When Ba₂HgB₂O₆ [R-3m] (under 8 GPa pressure) is calculated with DFT-PBE, the lattice constant a is 5.434 Å, the lattice constant c is 17.14 Å, the density is 6.741 g/cm³, the mean distance to the nearest neighbour is 1.717 Å, the shortest distance from O to its first shell of neighbours is 1.382 Å and the longest distance from O to its first shell of neighbours is 1.382 Å.

We ran DFT-PBEsol on spinel-type Fe₂AlO₄ and found that its lattice constant a is 8.288 Å, its density is 4.729 g/cm³, its mean distance to the nearest neighbour is 1.875 Å, its shortest distance from Fe to its first shell of neighbours is 2.070 Å and its longest distance from Fe to its first shell of neighbours is 2.070 Å. Experiment gives it a = 8.31 Å (powder XRD).

When Co₅Cu₃ [P-6m2] is calculated with DFT-PBE, the lattice constant a is 2.515 Å, the lattice constant c is 16.57 Å, the density is 8.877 g/cm³, the mean distance to the nearest neighbour is 2.485 Å, the shortest distance from Cu to its first shell of neighbours is 2.515 Å and the longest distance from Cu to its first shell of neighbours is 2.591 Å.

We ran DFT-PBEsol on Sn₆O [P-31m] (under 4 GPa pressure) and found that its lattice constant a is 5.858 Å, its lattice constant c is 5.224 Å, its density is 7.789 g/cm³, its mean distance to the nearest neighbour is 2.430 Å, its shortest distance from O to its first shell of neighbours is 2.430 Å and its longest distance from O to its first shell of neighbours is 2.430 Å.

When Ti₃V₃C₂N₄ [C2/m] (ε_biax = -1.2% in the (001) plane) is calculated with DFT-PBE, the lattice constant a is 9.785 Å, the lattice constant b is 2.940 Å, the lattice constant c is 8.401 Å, the density is 5.678 g/cm³, the mean distance to the nearest neighbour is 2.038 Å and the shortest distance from Ti to its first shell of neighbours is 2.058 Å.

We ran PBE+D3(BJ) on MoVS₂Se₂ [P3m1] and found that its lattice constant a is 3.213 Å, its lattice constant c is 12.14 Å, its density is 5.643 g/cm³ and its mean distance to the nearest neighbour is 2.413 Å.

When In₂TeS [Ima2] (under 3 GPa pressure) is calculated with DFT-r2SCAN, the lattice constant a is 6.729 Å, the lattice constant b is 8.010 Å, the lattice constant c is 8.029 Å, the density is 5.976 g/cm³, the mean distance to the nearest neighbour is 2.781 Å and the shortest distance from Te to its first shell of neighbours is 2.801 Å.

We ran DFT-PBEsol on CsSnI₂Br [P4/mmm] (ordered, space group P4/mmm) and found that its lattice constant a is 6.149 Å, its lattice constant c is 5.737 Å, its density is 4.481 g/cm³ and its mean distance to the nearest neighbour is 3.218 Å.

When Nb₆As₅P [C2] is calculated with DFT-PBEsol, the lattice constant a is 4.840 Å, the lattice constant b is 11.53 Å, the lattice constant c is 7.643 Å, the density is 7.899 g/cm³, the mean distance to the nearest neighbour is 2.570 Å and the β of the conventional cell is 108.3 °.

When In3GaP2As2 [Cm] is calculated with DFT-PBEsol, the lattice constant a is 13.78 Å, the lattice constant b is 4.154 Å, the lattice constant c is 7.186 Å, the density is 5.133 g/cm³, the mean distance to the nearest neighbour is 2.477 Å and the β of the conventional cell is 99.92 °.

When PbRuO3 [Pm-3m] (at 7.5 GPa) is calculated with DFT-PBE, the lattice constant a is 3.928 Å, the density is 9.759 g/cm³, the mean distance to the nearest neighbour is 2.127 Å, the shortest distance from Ru to its first shell of neighbours is 1.964 Å, the longest distance from Ru to its first shell of neighbours is 1.964 Å and the change in volume is -4.133 %.

When La2YAl3O9 [P-3m1] (-0.8% uniaxial strain along [11-20]) is calculated with DFT-r2SCAN, the lattice constant a is 5.308 Å, the lattice constant c is 6.505 Å, the density is 6.221 g/cm³, the mean distance to the nearest neighbour is 2.023 Å, the shortest distance from O to its first shell of neighbours is 1.868 Å and the longest distance from O to its first shell of neighbours is 1.885 Å.

We ran DFT-r2SCAN on CdZnS₂ [R3m] (uniaxially strained by -2.4% along [0001]) and found that its lattice constant a is 3.998 Å, its lattice constant c is 19.24 Å, its density is 4.526 g/cm³, its mean distance to the nearest neighbour is 2.376 Å, its shortest distance from Zn to its first shell of neighbours is 2.306 Å and its longest distance from Zn to its first shell of neighbours is 2.397 Å.

When rocksalt barium monoselenide [Fm-3m] is calculated with DFT-r2SCAN, the lattice constant a is 6.672 Å, the density is 4.836 g/cm³, the mean distance to the nearest neighbour is 3.336 Å, the shortest distance from Ba to its first shell of neighbours is 3.336 Å and the longest distance from Ba to its first shell of neighbours is 3.336 Å. As measured, it has a = 6.6 Å (cubic, 298 K) and a density of 5.02 g/cm³ (B1).

We ran PBE+D3(BJ) on AlB3N3P [Pmm2] and found that its lattice constant a is 2.614 Å, its lattice constant b is 6.485 Å, its lattice constant c is 6.401 Å, its density is 2.026 g/cm³ and its mean distance to the nearest neighbour is 1.496 Å.

We ran DFT-PBE on A15 vanadium-gallium (spin-unpolarized) and found that its lattice constant a is 4.797 Å, its density is 6.694 g/cm³ and its mean distance to the nearest neighbour is 2.469 Å. In experiments on V3Ga (A15, Pm-3n), a = 4.817 Å. In experiments on V3Ga (Pm-3n), the density is 6.64 g/cm³ (x-ray lattice parameters).